Computed values

compound	space group	system	theory	remark	result	experimental value
WS2	P63/mmc	+2.4% (0001) biaxial strain	PBE+D3(BJ)	-	lattice constant a 3.229 Å; lattice constant c 12.04 Å; density 7.574 g/cm³; mean distance to the nearest neighbour 2.424 Å; shortest distance from W to its first shell of neighbours 2.424 Å; longest distance from W to its first shell of neighbours 2.424 Å	unstrained WS2 (hexagonal, P63/mmc): density 7.6 g/cm³ (298 K); unstrained WS2 (molybdenite, P63/mmc): a = 3.145, c = 12.25 Å
PbGe	F-43m	-	PBEsol	-	volume 31.5 Å³ per atom	-
CdSnSTe	R3m	-	PBE	-	formation energy -0.36 eV per atom	-
Ba2SrTi3O9	P4/mmm	ε_[001] = -0.5%, uniaxial	MACE-MPA-0 (machine-learned potential)	-	energy relative to the unstrained cell 0.234 meV/atom; uniaxial stress, positive in tension -1.185 GPa	-
In2AsF	P4/nmm	-	r2SCAN	doubtful: it includes the strain energy of another functional's geometry	formation energy -0.94 eV per atom	-
ordered In0.375Ga0.625Se0.75S0.25	P3m1	-	HSE06@PBE	-	calculated band gap 1.49 eV	-
4H-ZnS	P63mc	initially P63mc, polymorph 1	Stillinger-Weber (force field)	-	elastic constant C44 20.51 GPa; energy relative to the wurtzite structure 0.00 meV/atom	-
BaTiO3	Amm2	+2.4% (001) biaxial strain	HSEsol	-	calculated smallest direct gap 3.753 eV	unstrained BaTiO3 (P4mm): smallest direct gap 3.05 eV (298 K, optical absorption)
HgGe2Br6	P-3m1	-	vdW-DF	-	electron effective mass 0.65 electron masses	-
Hf2Ni2Sn	P4/mbm	-	MS2	-	density of states within about 0.2 eV of the Fermi level 0.425 states/eV per atom	-
HfSnTe4	P-3m1	-	LDA	-	density of states within about 0.2 eV of the Fermi level 0.374 states/eV per atom	-
TaNbMoP3	Amm2	-	r2SCAN	-	longest distance from Nb to its first shell of neighbours 2.533 Å	-
Ru3CoAl6	P3m1	ε_[1-100] = +1%, uniaxial	PBEsol	-	volume 14.9 Å³ per atom	-
Ag3PO3	R3c	-	mBJ	doubtful	hole mass (harmonic mean over directions) 0.962 m_e	-
ordered Mg0.5Cd0.5Te	R3m	-1% (0001) biaxial strain	PBEsol	-	hole mass (harmonic mean over directions) 0.248 m_e; energy relative to the unstrained cell 1.552 meV/atom; mean in-plane stress, positive in tension -0.685 GPa	-
Zr3SiO8	P2/m	at 10 gigapascals	PBEsol	-	volume 11.0 Å³ per atom	-
MoReS3Te	P3m1	-	vdW-DF-cx	-	density of states within about 0.2 eV of the Fermi level 0.359 states/eV per atom	-
TiMoAlC	P-3m1	at 6 gigapascals	PBEsol	-	volume 12.8 Å³ per atom	-
Al2Rh	P4/mmm	on the lattice of Al2Cu	WC	-	calculated band gap 0.00 eV	-
tetragonal NaNbO3	P4/mbm	-	PBEsol	-	calculated smallest direct gap 1.972 eV	NaNbO3 (Pbcm): smallest direct gap 4.45 eV (295 K, spectroscopic ellipsometry)
ordered Mg0.5Cd0.5S0.75Se0.25	Cmmm	-1% (010) biaxial strain	PBE	-	longest distance from Cd to its first shell of neighbours 2.773 Å; strain normal to the (010) plane 0.752 %	-
CdZn5SeTe5	P3m1	-	Stillinger-Weber (force field)	-	elastic constant C44 21.04 GPa	-
MgCo3Ni3Sn6	Cmm2	-1.6% biaxial strain in the (001) plane	PBEsol	-	longest distance from Ni to its first shell of neighbours 2.693 Å; strain normal to the (001) plane 0.904 %	-
ZrNbN2	P-6m2	-	SevenNet-l3i5 (machine-learned potential)	-	volume 11.5 Å³ per atom	-
LaBiAl2O6	R32	+0.75% biaxial strain in the (0001) plane	PBE	-	lattice constant a 5.453 Å; lattice constant c 13.10 Å; density 7.354 g/cm³; mean distance to the nearest neighbour 2.036 Å; shortest distance from Al to its first shell of neighbours 1.930 Å; longest distance from Al to its first shell of neighbours 1.943 Å	-
Li2Co3TaO8	R-3m	+2% uniaxial strain along [0001], other dimensions held	PBE	-	electron effective mass 1.89 electron masses	-
AgInPCl	P3m1	+1.5% (10-10) biaxial strain	revPBE	without LO-TO splitting	highest zone-center phonon 308 cm⁻¹	-
B2 NbRu	Pm-3m	-	WC	-	density of states within about 0.2 eV of the Fermi level 1.531 states/eV per atom; mean Fermi velocity 3.451 10⁵ m/s	-
C15 ScAl2	Fd-3m	+1.5% (001) biaxial strain	PBEsol	-	density 3.008 g/cm³; mean distance to the nearest neighbour 2.821 Å; shortest distance from Sc to its first shell of neighbours 3.115 Å; longest distance from Sc to its first shell of neighbours 3.286 Å; strain normal to the (001) plane -0.570 %	unstrained ScAl2 (Fd-3m): density 3.017 g/cm³ (X-ray density)
Bi2FeAlO6	R3	-	SCAN	doubtful: it includes the strain energy of another functional's geometry	formation energy -1.84 eV per atom	-
RuWTi2O8	Cm	-	LDA	-	density of states within about 0.4 eV of the Fermi level 0.227 states/eV per atom	-
B2NP	Pmm2	at 0.5 gigapascals	rev-vdW-DF2	-	volume 12.3 Å³ per atom	-